Computed values

[r2SCAN] Li5MgAlSi (R3m): V/N = 16.5 Å³/atom
[rev-vdW-DF2] BiF5 (I4/m): V/N = 15.5 Å³/atom [experimental value: volume = 15.26 Å³/atom (diffraction)]
[r²SCAN+rVV10] NaMgPO4 (Pca21): V/N = 13.3 Å³/atom [experimental value: NaMgPO4 (P212121): volume = 10.93 Å³/atom (diffraction)]
[r2SCAN] BeIn2F4 (P21/c), spin polarization neglected: V/N = 17.6 Å³/atom